derived from a Pourbaix diagram (r2SCAN+U, with tabulated energies of ions and oxides) run on Fe11Ni12O32Ti (space group R3m) finished: largest driving force per Ni atom to decompose in water at pH 14 from 0.6 to 1.5 V = 0.23 eV